Computed values

| Crystal | Symmetry | Case | Method | Average volume per atom [Å^3/atom] | measured |
|---|---|---|---|---|---|
| TiNb2Sb | P42/mmc | - | MACE-MPA-0 (machine-learned potential) | 18.5 | - |
| rhombohedral RbScC₂S₆ | R-3 | - | r²SCAN | 25.2 | - |
| monoclinic Ga₃Al₂Bi₅ | C2 | - | HSE06 | 32.1 | - |
| monoclinic Cd₂Sn₂P₃Sb | C2 | - | PBEsol | 27.1 | - |
| ScNbO4 | C2/m | - | PBEsol | 13.6 | - |
| anatase-type ZrO₂ | - | - | PBEsol | 14.2 | ZrO2 (P21/c): volume 11.72 Å³/atom (diffraction) |
| β-MgAgSb | - | +2.25% biaxial strain in the (100) plane | SCAN+rVV10 | 22.3 | unstrained MgAgSb (I-4c2): volume 22.27 Å³/atom (diffraction) |
| rhombohedral Ti₂GeO | R3m | - | PBEsol | 12.5 | - |
| tetragonal CsRbCaCl₂Br₂ | I4mm | - | r²SCAN | 36.6 | - |
| tetragonal Co₂ZrGe₂ | I4/mmm | -0.8% biaxial strain in the (110) plane | r²SCAN | 14.2 | - |
| CsKMgSe2 | I-4m2 | - | r²SCAN+rVV10 | 34.2 | - |
| monoclinic AlGaO₂ | Cc | - | r²SCAN | 15.0 | - |
| In2AlGaSe4 | I-42m | - | HISS | 25.3 | - |
| monoclinic KRbCu₂ZrTe₄ | P2 | - | r²SCAN | 31.5 | - |
| tetragonal MgIn₃ | I4/mmm | - | r²SCAN | 24.3 | - |
| trigonal SnCd₂SSe₂ | P3m1 | - | PBEsol | 22.7 | - |